PrV2O6(IO3) (Pbcm): theory against experiment

Volume
- calculated, r2SCAN: 14.31 Å³/atom
- measured: 14.07 Å³/atom (100 K, diffraction)